DFT results

## NiCo2S4 (Fd-3m), -1.2% biaxial strain in the (110) plane
DFT-PBEsol results
density of states within about 0.4 eV of the Fermi level: 0.506 states/eV per atom
energy relative to the unstrained cell: 3.371 meV/atom
mean in-plane stress, positive in tension: -3.155 GPa

## Sr2ZrTiO6 (Fm-3m)
MACE-MPA-0+D3(BJ) (machine-learned potential) results
volume: 13.2 Å³ per atom

## monoclinic WMoS3Se (Cm, No. 8), under biaxial strain of +1.5% in the (100) plane
DFT (LDA) results
hole mass (harmonic mean over directions): 0.634 m_e

## orthorhombic Cs2Te (cesium telluride) (Fdd2, No. 43)
DFT-PBE results
remark: doubtful: it includes the strain energy of another functional's geometry
energy relative to the P63/mmc structure: 9.07 meV/atom

## trigonal GaAl2 (P-3m1, No. 164), under uniaxial strain of +1.5% in the [0001] direction
DFT (r2SCAN) results
volume: 16.5 Å³ per atom

## hexagonal LuNi5 (P6/mmm, No. 191), under biaxial strain of -2.4% in the (11-20) plane
MACE-MPA-0 (machine-learned potential) results
volume: 12.9 Å³ per atom
experiment: unstrained LuNi5 (P6/mmm): volume 13.39 Å³/atom (diffraction)

## orthorhombic MgAg2 (Immm, No. 71)
DFT (r2SCAN) results
volume: 17.7 Å³ per atom

## cubic Ir3Pb (Pm-3m, No. 221)
DFT (r2SCAN) results
lowest optical phonon at the zone centre (negative if imaginary): 60.56 cm⁻¹

## RbSrLaWO6 (F-43m)
DFT-PBE results
formation energy: -2.58 eV per atom

## zinc-blende gallium phosphide (F-43m, No. 216)
GW (G₀W₀@PBE) results
theoretical smallest direct gap: 2.337 eV
experiment: smallest direct gap 2.74 eV (gap at the Γ point)

## hexagonal WPtS4 (P-6m2, No. 187)
rVV10 results
theoretical band gap: 0.00 eV

## cubic HgTe (mercury telluride) (Fm-3m, No. 225), lattice fixed to that of SrTe
DFT-PBEsol results
density of states within about 0.2 eV of the Fermi level: 0.855 states/eV per atom
mean Fermi velocity: 5.644 10⁵ m/s
elastic constant C11: -2.46 GPa
elastic constant C12: 9.67 GPa
elastic constant C44: 11.39 GPa